| Compound | Space group | Case | Functional | Remark | Result | lab value |
|---|---|---|---|---|---|---|
| intermetallic CaLaIr3Rh | R-3m, no. 166 | - | hybrid DFT (HSE06) | doubtful: it includes the strain energy of another functional's geometry | formation energy -0.66 eV/atom | - |
| lithium germanide (Li5Ge) | R32, no. 155 | - | hybrid DFT (HSE06) | - | volume 15.9 Å³/atom | - |
| MgGeZnSe3 | P3m1, no. 156 | at a pressure of 0.5 GPa | hybrid DFT (HSE06) | - | change in volume -0.705 % | - |
| ZrCo2P2 | P-3m1 | - | hybrid DFT (HSE06) | - | density of states within about 0.2 eV of the Fermi level 0.504 states/eV per atom | - |
| Al2BN2Sb | P3m1, no. 156 | - | hybrid DFT (HSE06) | - | density of states within about 0.4 eV of the Fermi level 0.090 states/eV per atom | - |
| intermetallic Zr8Ir5RhMn2 | Cm, no. 8 | - | DFT (r2SCAN) | doubtful | volume 18.5 Å³/atom | - |
| intermetallic CoW | Pm-3m, no. 221 | same cell size and shape as CoFe | hybrid DFT (HSE06) | - | density of states within about 0.2 eV of the Fermi level 0.460 states/eV per atom; spin polarisation near the Fermi level 17.83 %; largest spin moment on one atom 1.768 μB | - |
| GaNbO4 | P1 | P1 order with 65% unlike pairs | MACE-MPA-0 (machine-learned potential) | - | formation energy -2.39 eV/atom | - |
| tin tungsten molybdenum sulfide (SnWMoS6) | P3m1, no. 156 | - | hybrid DFT (HSE06) | doubtful: it includes the strain energy of another functional's geometry | formation energy -0.39 eV/atom | - |
| In5Ga3As5Sb3 | R3m, no. 160 | (0001) in-plane biaxial strain of +1.2% | DFT (r2SCAN) | - | theoretical band gap 0.00 eV | - |
| C8H4Cl2N2 | C2/c, no. 15 | at a pressure of 4 GPa | r²SCAN+D3(BJ) | without LO-TO splitting | highest zone-center phonon 3227 cm-1 | - |
| intermetallic MnPd | P4/mmm, no. 123 | - | DFT (PBEsol) | - | volume 14.0 Å³/atom | volume 14.84 Å³/atom (diffraction) |
| CaLi2SiTe4 | I-42m | - | DFT (PBEsol) | without LO-TO splitting | highest zone-center phonon 353 cm-1 | - |
| HgIn4Sb4Te | R3m | on the lattice of HgIn4As4Te | r²SCAN+D3(BJ) | - | theoretical smallest direct gap 0.696 eV | - |
| Ag2ZnSnS3Te | Cm, no. 8 | - | MS2 | doubtful: it includes the strain energy of another functional's geometry | formation energy -0.27 eV/atom | - |
| intermetallic Ta2IrAl5 | C2/m, no. 12 | - | PET-OMat-S (machine-learned potential) | - | volume 16.1 Å³/atom | - |